DFT results

| Crystal | Symmetry | Case | lab value | Functional | Result |
|---|---|---|---|---|---|
| KU2Se6 (potassium uranium selenide) | Immm | tantalum at the uranium position (TaU), 25% Ta-doped | - | DFT-PBEsol | unit cell dimension a 3.833 Å; lattice parameter b 5.442 Å; lattice parameter c 21.69 Å; doped-site bond distance d_avg, averaged over the 8 nearest neighbours 2.719 Å; lattice volume change on a per-atom basis -2.456 % |
| α-As | - | lead substitutional (PbAs), 3.12% Pb-doped, under +2.4% (0001) epitaxial strain | - | rev-vdW-DF2 | unit cell dimension a 3.907 Å; lattice parameter c 10.40 Å; doped-site bond distance d_avg, averaged over the 3 nearest neighbours 2.833 Å; lattice volume change on a per-atom basis 2.361 % |
| LiAlSe2 (lithium aluminum selenide) | I-42d | - | - | DFT-r2SCAN | unit cell dimension a 5.870 Å; lattice parameter c 10.74 Å |
| Pd-Cu compound Pd3Cu2 | C2/m | - | - | DFT-PBEsol | unit cell dimension a 4.647 Å; lattice parameter b 2.689 Å; lattice parameter c 10.84 Å; mass density 11.06 g/cm^3; mean nearest-neighbour distance 2.569 Å; mean Pd–neighbor distance (12 nearest neighbors) 2.703 Å |
| Cs3CoH6 (cesium cobalt hydride) | Fm-3m | - | - | DFT-r2SCAN | unit cell dimension a 8.930 Å |
| Sc3AlO6 | Cmc21 | Cl substituting for O (site 2 of 4), 1 in 24 | - | DFT-PBEsol | unit cell dimension a 8.315 Å; lattice parameter b 10.47 Å; lattice parameter c 5.099 Å; mean separation between the doped site and its nearest neighbour (NN) 2.214 Å; lattice volume change on a per-atom basis 3.438 % |
| Rh2CoSe6 | C2/m | - | - | DFT-PBEsol | unit cell dimension a 18.28 Å; lattice parameter b 3.650 Å; lattice parameter c 4.821 Å; mass density 7.626 g/cm^3; mean nearest-neighbour distance 2.402 Å; lattice angle β of the conventional cell 90.03 ° |
| Rb-K-Bi compound RbK2Bi | Fm-3m | strontium at the rubidium position (SrRb), 1 of 8 replaced | - | DFT-PBEsol | unit cell dimension a 8.695 Å; doped-site bond distance d_avg, averaged over the 8 nearest neighbours 3.629 Å; lattice volume change on a per-atom basis 2.682 % |
| In3Te (indium telluride) | Pnma | - | - | DFT-PBEsol | unit cell dimension a 8.298 Å; lattice parameter b 8.295 Å; lattice parameter c 6.454 Å; mass density 7.058 g/cm^3; mean nearest-neighbour distance 3.027 Å; smallest interatomic separation 3.014 Å |
| CaSiN2 | Pna21 | germanium at the nitrogen position (GeN) (site 2 of 2), 1 of 16 replaced | - | DFT-r2SCAN | unit cell dimension a 5.648 Å; lattice parameter b 7.003 Å; lattice parameter c 5.331 Å; doped-site bond distance d_avg, averaged over the 2 nearest neighbours 2.321 Å; lattice volume change on a per-atom basis 6.354 % |
| Nb2Cu3Al | P63/mmc | Hf substituting for Nb, 1 in 12 | - | DFT-r2SCAN | unit cell dimension a 4.968 Å; lattice parameter c 7.951 Å; doped-site bond distance d_avg, averaged over the 16 nearest neighbours 2.940 Å; lattice volume change on a per-atom basis 0.705 % |
| InAlAsSb | Pmn21 | - | - | DFT-r2SCAN | unit cell dimension a 4.340 Å; lattice parameter b 7.450 Å; lattice parameter c 7.130 Å |
| YAgZrS4 (yttrium silver zirconium sulfide) | Imma | - | - | DFT-r2SCAN | unit cell dimension a 7.614 Å; lattice parameter b 7.894 Å; lattice parameter c 11.02 Å |
| Sc4PdNi2Zn | R-3m | Ti substituting for Sc (next to 4 Ni, 1 Pd and 3 Zn), 1 in 16 | - | DFT-r2SCAN | unit cell dimension a 4.551 Å; lattice parameter c 22.43 Å; doped-site bond distance d_avg, averaged over the 8 nearest neighbours 2.627 Å; lattice volume change on a per-atom basis -0.744 % |
| L12 Pt3Sn | Pm-3m | Be substituting for Pt, 8.33% Be | - | DFT-PBEsol | unit cell dimension a 3.986 Å; doped-site bond distance d_avg, averaged over the 12 nearest neighbours 2.765 Å; lattice volume change on a per-atom basis -1.537 % |
| ScBi2SbTe6 | Pm | selenium at the tellurium position (SeTe) (site 1 of 6), 1 of 24 replaced | - | r2SCAN+D3(BJ) | unit cell dimension a 7.465 Å; lattice parameter b 4.265 Å; lattice parameter c 10.71 Å; doped-site bond distance d_avg, averaged over the 6 nearest neighbours 3.114 Å; lattice volume change on a per-atom basis -0.648 % |
| BaUTe4 (barium uranium telluride) | C2/m | - | b = 6.304 Å (100 K, X-ray diffraction, on the paper's own axes) | DFT-PBEsol | unit cell dimension a 15.91 Å; lattice parameter b 6.246 Å; lattice parameter c 10.20 Å; mass density 7.525 g/cm^3; mean nearest-neighbour distance 3.097 Å; lattice angle β of the conventional cell 129.6 ° |
| MgV2HfO6 | R3 | - | - | DFT-r2SCAN | unit cell dimension a 5.158 Å; lattice parameter c 13.94 Å |
| IrPt2Ni9 | P4/mmm | Co substituting for Ir, 1 in 4 | - | DFT-PBEsol | unit cell dimension a 3.585 Å; lattice parameter c 10.74 Å; doped-site bond distance d_avg, averaged over the 12 nearest neighbours 2.483 Å; lattice volume change on a per-atom basis -0.542 % |
| delta-Al3Ni2 | - | arsenic at the nickel position (AsNi), 1 of 18 replaced | - | DFT-r2SCAN | unit cell dimension a 4.035 Å; lattice parameter c 4.869 Å; doped-site bond distance d_avg, averaged over the 11 nearest neighbours 2.662 Å; lattice volume change on a per-atom basis 1.541 % |
| Ba-In-Sn compound Ba5In2Sn | Fmmm | silicon at the tin position (SiSn), 1 of 4 replaced | - | DFT-r2SCAN | unit cell dimension a 12.69 Å; lattice parameter b 12.70 Å; lattice parameter c 17.43 Å; doped-site bond distance d_avg, averaged over the 8 nearest neighbours 3.596 Å; lattice volume change on a per-atom basis -1.353 % |
| IrGe4 (iridium germanide) | P3121 | rhenium at the germanium position (ReGe) (site 2 of 3), 1 of 24 replaced | - | DFT-r2SCAN | unit cell dimension a 6.169 Å; lattice parameter c 7.898 Å; doped-site bond distance d_avg, averaged over the 4 nearest neighbours 2.551 Å; lattice volume change on a per-atom basis -0.872 % |
| YB6 | Pm-3m | - | a = 4.08 Å (CaB6 type) | DFT-r2SCAN | unit cell dimension a 4.090 Å |
| AgZn2AlSe4 | Fmm2 | - | - | DFT-HSE06 | unit cell dimension a 8.251 Å; lattice parameter b 8.252 Å; lattice parameter c 11.23 Å; mass density 5.052 g/cm^3; mean nearest-neighbour distance 2.446 Å; mean Al–neighbor distance (4 nearest neighbors) 2.394 Å |
| SnInO4 (tin indium oxide) | I-4m2 | germanium at the tin position (GeSn), 1 of 5 replaced | - | DFT-r2SCAN | unit cell dimension a 4.018 Å; lattice parameter c 10.44 Å; doped-site bond distance d_avg, averaged over the 6 nearest neighbours 1.893 Å; lattice volume change on a per-atom basis -2.466 % |
| ordered In0.5Ga0.5As | Pmc21 | - | - | DFT-HSE06 | unit cell dimension a 4.150 Å; lattice parameter b 7.215 Å; lattice parameter c 6.840 Å; mass density 5.423 g/cm^3; mean nearest-neighbour distance 2.506 Å; smallest interatomic separation 2.459 Å |
| ordered InAs0.375Sb0.625 | P-1 | tellurium at the antimony position (TeSb) (site 3 of 3), 20% Te-doped | - | DFT-PBEsol | unit cell dimension a 4.114 Å; lattice parameter b 9.340 Å; lattice parameter c 11.19 Å; doped-site bond distance d_avg, averaged over the 6 nearest neighbours 3.049 Å; lattice volume change on a per-atom basis 0.641 % |
| ordered CdS0.8Te0.2 | I-4m2 | bromine at the tellurium position (BrTe), 1 of 5 replaced | - | DFT-r2SCAN | unit cell dimension a 4.247 Å; lattice parameter c 30.20 Å; doped-site bond distance d_avg, averaged over the 4 nearest neighbours 2.877 Å; lattice volume change on a per-atom basis 0.298 % |
| rhombohedral Ni3C | - | nitrogen at the carbon position (NC), 1 of 8 replaced | - | DFT-r2SCAN | unit cell dimension a 4.555 Å; lattice parameter c 12.81 Å; doped-site bond distance d_avg, averaged over the 6 nearest neighbours 1.864 Å; lattice volume change on a per-atom basis 0.108 % |
| Li-Sc-Pd-Sn compound LiScPdSn | F-43m | thallium at the tin position (TlSn), 1 of 8 replaced | - | DFT-r2SCAN | unit cell dimension a 6.503 Å; doped-site bond distance d_avg, averaged over the 8 nearest neighbours 2.834 Å; lattice volume change on a per-atom basis 0.427 % |
| Hf3GeO8 | P2/m | - | - | DFT-r2SCAN | unit cell dimension a 4.723 Å; lattice parameter b 3.153 Å; lattice parameter c 9.474 Å |
| CaCd2P2 (calcium cadmium phosphide) | P-3m1 | sulfur at the phosphorus position (SP), 16.7% S-doped | - | DFT-r2SCAN | unit cell dimension a 4.351 Å; lattice parameter c 6.923 Å; doped-site bond distance d_avg, averaged over the 7 nearest neighbours 2.883 Å; lattice volume change on a per-atom basis 0.991 % |